formula, space group, system, method, remark, result, observed
LiLuF4, P2/c, -, DFT-PBEsol, -, mean electron effective mass 0.66 electron masses, -
Ga4PAs3, Amm2, -, WC, -, shear modulus (Hill average) 43.72 GPa; Young's modulus (Hill average) 109.8 GPa; Poisson's ratio (Hill average) 0.256; Vickers hardness (empirical estimate) 6.601 GPa; longitudinal speed of sound in a polycrystal 5.181 km/s, -
TiTaMo2O6, R3, -, DFT (LDA), -, density of states within about 0.2 eV of the Fermi level 0.724 states/eV per atom, -
Ca2AgGe2, C2/m, -, DFT (LDA), -, calculated band gap 0.00 eV, -
Mo3C, Pnma, -, DFT-PBEsol, -, density of states within about 0.4 eV of the Fermi level 0.576 states/eV per atom, -
WAu, Pm-3m, -, DFT (r2SCAN), -, volume 16.6 Å³ per atom, -
V2Mn3CoGe2, R3m, -, hybrid DFT (HSE06), doubtful: it includes the strain energy of another functional's geometry, formation energy 0.23 eV per atom, -
VMnCoGe, P4mm, -, MACE-MPA-0 (machine-learned potential), -, volume 12.0 Å³ per atom, -
Ti6Nb3FeRu2, Cmmm, "ε_[100] = -4.5%, uniaxial", DFT (r2SCAN), -, "density of states within about 0.4 eV of the Fermi level 0.774 states/eV per atom; energy relative to the unstrained cell 9.365 meV/atom; uniaxial stress, positive in tension -4.602 GPa", -
VCo2Pb, Fm-3m, -, HSE12s, doubtful, lowest optical phonon at the zone centre (negative if imaginary) 135.1 cm⁻¹, -
Cs2NaMnH6, P-3m1, "+3% biaxial strain parallel to (0001), zero out-of-plane strain", PBEsol+DMFT, -, largest lasting moment of a d shell in the paramagnet 2.250 μB; largest instantaneous moment of a d shell 2.527 μB, -
Bi2TeSe2, C2/m, -, rev-vdW-DF2, -, volume 31.0 Å³ per atom, Bi2TeSe2 (R-3m): volume 29.43 Å³/atom (diffraction)